Calculated properties

trigonal Li₂UN₂ in P3̄m1, #164, neutral Va(Li), 30-atom cell by r2SCAN (remark: doubtful: the cell isn't fully relaxed) → average DOS within approximately ±0.4 eV of the Fermi level 0.412 states/eV per atom, spin polarisation near the Fermi level 97.78 %, net spin magnetic moment per cell 11 μB, highest spin magnetic moment among all atomic sites 1.857 μB
wurtz-stannite Ag₂CdSiS₄, As(S) (site 1 of 3), 1 in 16 by HSE06 (remark: doubtful) → calculated largest gap near EF 0.949 eV [experiment: undoped Ag2CdSiS4 (Pmn21): band gap = 2.56 eV (powder, diffuse reflectance)]
LaTiGe in P4/nmm, (100) surface, 8.2 Å film by PBEsol → ⟨dNN⟩ 2.758 Å, film thickness (nucleus to nucleus) 6.490 Å, minimum nearest-neighbour distance 2.583 Å
trigonal MgAuP in P3m1, #156, neutral Va(P) (7-fold site), 24-atom cell by PBEsol (remark: doubtful) → average DOS within approximately ±0.4 eV of the Fermi level 0.212 states/eV per atom